Simulation summary

fluorite-type PtAl₂; DFT-PBE; C44: 43.53 GPa; Poisson's ratio (Hill): 0.366; aggregate compressional wave velocity VP: 4.791 km/s; transverse wave speed cT in a polycrystalline solid: 2.205 km/s; elastic-constant Debye temperature TD: 284.6 K
SrZrNi₄P₄ (space group C2/m, monoclinic), -0.5% isotropic strain within the (100) plane; PET-OMat-S (machine-learned potential); E_strain: 0.490 meV atom⁻¹; ⟨σ∥⟩ (tension positive): -1.077 GPa
Pb₂RuNbO₆ (space group P4/mmm, tetragonal); SevenNet-l3i5 (machine-learned potential); ΔHf: -1.49 eV atom⁻¹
alpha-MoB₂ (space group P6/mmm, hexagonal), -1% isotropic strain within the (0001) plane; BLYP; near-Fermi-level density of states (DOS, window half-width ≈ 0.2 eV): 0.554 states/eV per atom; mean Fermi speed: 5.814 10⁵ m/s; E_strain: 3.208 meV atom⁻¹; ⟨σ∥⟩ (tension positive): -5.527 GPa
Mg2BiVN4 (space group I-4m2); DFT-PBEsol; atomic volume: 11.1 A^3/atom
ordered Cd₀.₇₅Hg₀.₂₅S₀.₇₅Se₀.₂₅ (space group Pm, monoclinic); B3PW91; theoretical band gap: 1.61 eV
Al₅GaSb₆ (space group P31m, trigonal); DFT-PBE; C33: 104.2 GPa; C44: 23.20 GPa; Poisson's ratio (Hill): 0.255; empirically estimated Vickers hardness: 4.303 GPa; aggregate compressional wave velocity VP: 4.489 km/s; transverse wave speed cT in a polycrystalline solid: 2.575 km/s
B2 MgAu (space group Pm-3m); optB88-vdW; atomic volume: 17.9 A^3/atom; vs measured: volume 17.31 Å³/atom (diffraction)
NaLaPb₂O₆ (space group I4̄2m, tetragonal), lattice parameters set to NaLaTi₂O₆ values; DFT-PBE; hole eff. mass (directional harmonic avg.): 0.565 mₑ
NaAgB₂Se₄ (space group I422, tetragonal), external pressure of 8 GPa; PET-OMAD-S (machine-learned potential); atomic volume: 16.0 A^3/atom
zinc-blende GaAs (space group F-43m); HSE06@PBE; theoretical minimum vertical band gap: 0.854 eV; vs measured: band gap 1.43 eV (zincblende)
ordered Cd₀.₄Zn₀.₆O (space group R3m, rhombohedral), +1.5% isotropic strain within the (101̄0) plane; DFT-PBE; E_strain: 2.892 meV atom⁻¹; ⟨σ∥⟩ (tension positive): 2.255 GPa
Y₂GeSiO₇ (space group Cm, monoclinic); DFT-r2SCAN; lattice parameter a: 6.948 Å; length of lattice vector b: 9.067 Å; cell parameter along the c axis: 4.841 Å; density: 4.347 g/cm³; average nearest-neighbour interatomic distance: 1.779 Å; lattice parameter β (conventional cell): 102.0 degrees
BaSnO2 (space group P4mm), -0.75% biaxial strain in the (001) plane; PBE+D3; E_strain: 0.480 meV atom⁻¹; ⟨σ∥⟩ (tension positive): -0.564 GPa
Hf₃Te₄ (space group R3̄m, rhombohedral), -1.5% isotropic strain within the (0001) plane; PBE+D3(BJ); lattice parameter a: 3.686 Å; cell parameter along the c axis: 46.85 Å; density: 9.451 g/cm³; average nearest-neighbour interatomic distance: 2.837 Å; distance from hafnium to the closest atom in its first coordination shell: 2.833 Å; longest Hf–neighbour distance in the first coordination sphere: 3.167 Å
K₂As₂SnS₆ (space group P3̄, trigonal); DFT-PBEsol; density: 3.217 g/cm³; average nearest-neighbour interatomic distance: 2.465 Å; lattice parameter a: 6.668 Å; cell parameter along the c axis: 7.226 Å; average distance from the K site to its 7 nearest neighbors: 3.261 Å; vs measured: a = 6.717, c = 7.204 Å (single crystal, single-crystal X-ray diffraction); K2As2SnS6 (phase not stated): density 3.18 g/cm³ (calculated from X-ray cell)
Cu₂Al₃ (space group P3̄m1, trigonal), +0.8% isotropic strain within the (0001) plane; DFT (LDA); atomic volume: 14.4 A^3/atom
ordered InTe₀.₂₅Se₀.₂₅S₀.₅, isolated sheet, uniaxial ΔL/L0 = +2% along the in-plane direction orthogonal to a shortest lattice vector; HSE06@PBE; theoretical minimum vertical band gap: 1.966 eV
RuTaO₄ (space group Cmmm, orthorhombic); HSE03; maximum site-projected spin moment: 0.638 μ_B
ordered GeS₀.₂₅Se₀.₅Te₀.₂₅ (space group Pm, monoclinic), -2% isotropic strain within the (001) plane; DFT-r2SCAN; conduction-band effective mass: 0.24 mₑ
Y₂ZnO₄ (space group R3m, rhombohedral); DFT-PBE; atomic volume: 14.8 A^3/atom
Pb3CdSe4 (space group C2/m), +1.5% biaxial strain in the (100) plane; DFT-r2SCAN; conduction-band effective mass: 0.21 mₑ
HfZrO4 (space group P21/m), +1% uniaxial strain along [100]; DFT (LDA) (remark: doubtful); hole eff. mass (directional harmonic avg.): 1.196 mₑ
LuYIn4Ga2 (space group Pmm2); SevenNet-0 (machine-learned potential); lowest optical phonon frequency at Γ (imaginary shown as negative): 43.99 cm^-1
Zn8S4Se3Te (space group P3m1); MACE-MPA-0 (machine-learned potential); C44: 21.62 GPa; Poisson's ratio (Hill): 0.307; aggregate compressional wave velocity VP: 4.468 km/s; transverse wave speed cT in a polycrystalline solid: 2.357 km/s; elastic-constant Debye temperature TD: 277.4 K
wurtzite AlAs (space group P63mc); DFT-PBEsol; lowest optical phonon frequency at Γ (imaginary shown as negative): 67.08 cm^-1
CaLa2S4 (space group I-42d); WC; theoretical band gap: 2.07 eV; vs measured: CaLa2S4 (Th3P4 type, I-43d): band gap 2.7 eV (powder)
SnPbGe2 (space group Pmn21), -3% biaxial strain in the (001) plane; PET-OMat-S (machine-learned potential); atomic volume: 30.8 A^3/atom
Li₂PbO₂ (space group P2₁2₁2₁, orthorhombic); MACE-MPA-0 (machine-learned potential); ΔHf: -1.58 eV atom⁻¹
Hf₂ZrSnO₈ (space group R3m, rhombohedral); r2SCAN+D3(BJ)-ATM; conduction-band effective mass: 1.52 mₑ
Ba2YTaO6 (space group P4/mmm), -2% uniaxial strain along [110]; DFT-PBEsol; E_strain: 5.685 meV atom⁻¹; tension-positive uniaxial stress: -6.034 GPa
Cu₆SeS₅ (space group Cm, monoclinic), -0.8% isotropic strain within the (010) plane; DFT-r2SCAN; atomic volume: 17.0 A^3/atom